According to PBEsol, rock-salt lithium bromide (remark: doubtful) has a harmonic mean of the directional hole effective masses of 0.857 m_0.

At the PBE+D3(BJ) level, Cs2AgInCl6 double perovskite (Fm-3m) shows a volume per atom of 29.2 Å3/atom. Measurements on it find a volume of 28.68 Å³/atom (213 K, diffraction).

At the PBE+D3(BJ) level, 4H-gallium(II) selenide shows a C33 of 36.23 GPa and a C44 of 9.60 GPa.

At the GW (G₀W₀@PBE) level, B3 beryllium sulphide (-1.5% strain applied along the [001] axis) shows a calculated energy band gap of 4.41 eV. Experiment gives unstrained BeS (F-43m) a band gap of 5.5 eV.

According to PBE, BaAl2HfO6 (R32) has a volume per atom of 11.2 Å3/atom.

According to MACE-MPA-0 (machine-learned potential), SnSiO4 (F-43m) has a GH of 25.42 GPa, a Hill Young's modulus EH of 70.35 GPa, a C11 of 117.0 GPa, a C12 of 92.66 GPa, a C44 of 41.38 GPa and a Poisson's ratio (Hill) of 0.384.

At the PBEsol level, CO2 (P6222) shows a volume per atom of 8.1 Å3/atom. As measured, CO2 (Pa-3) has a volume of 14.82 Å³/atom (150 K, diffraction).

According to PBEsol, SrMnSb2 (I-4m2, tetragonal) (pressurized to 8 GPa) has a maximum site-projected spin moment of 3.284 μB. Experiment gives SrMnSb2 (orthorhombic Pnma) at ambient pressure an ordered moment of 4 μB (single crystal, for Mn, 80 K, single-crystal neutron diffraction).

According to rVV10, Sn3MoSe8 (P-6m2, hexagonal) has an electronic DOS in a window of about ±0.4 eV centered on the Fermi energy of 0.492 states/eV per atom.

According to PBE+D3(BJ), CdGeO2Br2 (Pmm2, orthorhombic) (pressurized to 3 GPa) has a longest Cd–X distance (X = first-shell neighbor) of 2.191 Å and a dilatation ΔV/V of -6.188 %.

According to PBE, KTaS3 (R3c) (remark: doubtful) has a harmonic mean of the directional hole effective masses of 0.811 m_0.

According to GLLB-SC, hexagonal cadmium selenide (pressurized to 2 GPa) has a calculated energy band gap of 1.55 eV. Experiment gives CdSe (P63mc) at ambient pressure a band gap of 1.7 eV (bulk).

At the PBE level, Sr2GaAl2Ge (Pmm2, orthorhombic) (+0.75% equibiaxial strain in (100)) shows an electronic DOS in a window of about ±0.2 eV centered on the Fermi energy of 0.350 states/eV per atom.

According to WC, B1 strontium sulphide (+1% strain applied along the [001] axis) has a harmonic mean of the directional hole effective masses of 0.495 m_0, an E_strain of 1.022 meV per atom and an axial stress under uniaxial loading (tensile positive) of 1.182 GPa.

At the MACE-MPA-0 (machine-learned potential) level, Ti2HfCN2 (P3m1, trigonal) shows a bulk modulus B0 of 274 GPa.

At the PW91 level, LiInTe2 (P3m1) (+2.25% biaxial strain in the (0001) plane) shows a min. optical phonon freq. at Γ (imag. as negative) of 30.31 cm^-1.

At the HSE06@PBE level, H2Mg2SiO5 (Imm2) shows a calculated energy band gap of 6.19 eV.

At the PBE+SOC level, Cs2Pb2Cl3Br3 (P-4m2, tetragonal) shows a calculated Eg (direct) of 0.582 eV. In the lab, CsPbBr1.5Cl1.5 (alloy, Pnma) shows a band gap of 2.72 eV.

At the Stillinger-Weber (force field) level, CdHg3S2Se2 (P3m1, trigonal) shows a min. optical phonon freq. at Γ (imag. as negative) of 36.00 cm^-1.

At the r2SCAN level, Rb2KNiO3 (P2_1/c, monoclinic) shows a maximum site-projected spin moment of 1.830 μB.

At the r2SCAN level, B20 RuGe (pressurized to 8 GPa) shows an a of 4.795 Å, a density of 10.47 g/cm³, an average distance from each atom to its closest neighbor of 2.436 Å, a minimum first-shell distance around Ru of 2.436 Å, a longest Ru–X distance (X = first-shell neighbor) of 2.461 Å and a dilatation ΔV/V of -3.777 %. Measurements on RuGe (P213) at ambient pressure find a = 4.847 Å (X-ray diffraction).

According to PBE, GaSc3AlN5 (R3m) has a formation energy per atom of -1.34 eV per atom.

According to HSE06@PBE, Rb3TaO8 (I-42m, tetragonal) has a calculated Eg (direct) of 5.759 eV.

At the PET-OMAD-S (machine-learned potential) level, SrAu2 (P6/mmm) (-1% biaxial strain in the (0001) plane) shows a min. optical phonon freq. at Γ (imag. as negative) of 58.48 cm^-1.